Simulation summary

crystal & symmetry & case & method & remark & result & experiment \\
\hline
VMoO5 (vanadyl molybdate) & P4/n, #85 & - & LDA+U & - & largest single-site spin moment (m_max) 0.989 μB & ordered moment 0.41 μB (for V, 2 K, neutron powder diffraction) \\
BeV2O6 & C2, #5 & neutral O vacancy (Vac_O) (site 1 of 3), 36-atom cell & PBE0 & doubtful: differences from other cells or methods may come from unequal k-meshes, smearings or other settings & largest single-site spin moment (m_max) 0.774 μB & - \\
tavorite LiFeSO4F & P-1 & - & WC & - & largest single-site spin moment (m_max) 3.575 μB & - \\
LiFeAl2O6 & C2/m, #12 & - & PBEsol+SOC & not the ground state & largest single-site spin moment (m_max) 2.365 μB; largest magnitude of the atomic orbital moment μ_L 0.007 μB & - \\